compound, space group, case, measured, theory, remark, volume [Å³ per atom]
ZrNi3GeSi3, "Pm, No. 6", -, -, GGA-PBEsol, -, 13.9
W3Ag, "P2/m, No. 10", uniaxial strain ε = -3% along [010], -, EAM (force field), -, 16.5
Cd3F2Br4, "I4/mmm, No. 139", P = 1.5 GPa, -, GGA-PBE, -, 30.0
SnSi6C7, "R3m, No. 160", uniaxial strain ε = -1.5% along [1-100], -, GGA-PBEsol, -, 11.0
Ti2CN, "P4/mmm, No. 123", -, -, GFN1-xTB (tight binding), -, 9.5
double perovskite Ba2LuNbO6, -, -, -, GGA-PBE, -, 15.0
GaP (gallium phosphide), "R-3m, No. 166", -, GaP (F-43m): volume 20.24 Å³/atom (diffraction), GGA-PBEsol, -, 20.2
InAlO3, "P63/mmc, No. 194", "biaxial ε_∥ = -1.5%, (0001) plane", -, PET-OMAD-S (machine-learned potential), -, 10.7
half-Heusler ScPtSb, -, -, -, r2SCAN meta-GGA, -, 21.4
LiZnPO4 (lithium zinc phosphate), "Pnma, No. 62", -, LiZnPO4 (Cc): volume 12.02 Å³/atom (diffraction), GGA-PBEsol, -, 10.1
Sr2NbSnO6, "P4/mmm, No. 123", -, -, GGA-PBEsol, -, 13.4
Ga3PAs2, "Cm, No. 8", "Cm chemical order, 44% hetero-pairs", -, PET-OMat-S (machine-learned potential), -, 22.8
AuAlTi2O6, "Pmm2, No. 25", P = 15 GPa, -, MACE-MPA-0 (machine-learned potential), -, 10.7
NbCrSe2, P-6m2, -2% biaxial strain in the (10-10) plane, -, GGA-PBEsol, not the ground state, 19.8
ordered ZnS0.625Se0.375, "P3m1, No. 156", uniaxial strain ε = +2% along [1-100], -, GGA-PBEsol, -, 20.6
Sr2ZrSnO6, "P4/mmm, No. 123", -, -, rigid-ion Morse (force field), -, 14.0